Simulation summary

We ran BLYP on WNb2 (P-3m1) and found that its average volume per atom is 17.9 Å³/atom.
We ran TPSS on wurtzite germanium carbide (external pressure of 3 GPa) and found that its average volume per atom is 11.7 Å³/atom.
We ran DFT (PBE) on B2 MoW (Pm-3m) and found that its average volume per atom is 15.9 Å³/atom.
When Si2CSn (Fmm2) is calculated with DFT (PBEsol), the average volume per atom is 18.5 Å³/atom.
When AlB2-type tantalum diboride (P6/mmm) is calculated with MACE-MPA-0 (machine-learned potential), the average volume per atom is 9.2 Å³/atom. Experimentally, TaB2 (P6/mmm) has a volume of 8.90 Å³/atom (diffraction).
When HfTiN2 (P4/mmm) is calculated with DFT (PBEsol), the average volume per atom is 10.4 Å³/atom.
When clausthalite (lead selenide) is calculated with PET-OMAD-S (machine-learned potential), the average volume per atom is 28.4 Å³/atom. When PbSe (Fm-3m) is measured, the volume is 28.71 Å³/atom (diffraction).
When BaCd (Pm-3m) is calculated with DFT (PBEsol), the average volume per atom is 35.7 Å³/atom.
We ran PBE+D3(BJ) on beta-lithium aluminide and found that its average volume per atom is 15.1 Å³/atom.
We ran DFT-LDA on 3R-copper gallium oxide (biaxial ε∥ = -1%, (0001) plane) and found that its average volume per atom is 10.4 Å³/atom. When unstrained CuGaO2 (R-3m) is measured, the volume is 11.32 Å³/atom (diffraction).
When NbAl (P-3m1) is calculated with DFT-LDA, the average volume per atom is 16.6 Å³/atom.
When VTaN2 (Imm2) is calculated with DFT (PBEsol), the average volume per atom is 9.6 Å³/atom.
We ran DFT (PBE) on WC-type TaC (P-6m2) and found that its average volume per atom is 11.5 Å³/atom. In experiments on TaC (Fm-3m), the volume is 11.04 Å³/atom (diffraction).
When alpha-Zr (P63/mmc) (-1.2% uniaxial strain along [11-20]) is calculated with DFT (PBEsol), the average volume per atom is 22.4 Å³/atom. As measured, unstrained Zr (P63/mmc) has a volume of 23.28 Å³/atom (diffraction).
We ran PET-OMAD-S (machine-learned potential) on SrGa4 (I4/mmm) and found that its average volume per atom is 20.5 Å³/atom. In the lab, SrGa4 (I4/mmm) shows a volume of 21.19 Å³/atom (diffraction).
When B2 CoGa is calculated with AM05, the average volume per atom is 11.4 Å³/atom. Experimentally, it has a volume of 11.98 Å³/atom (diffraction).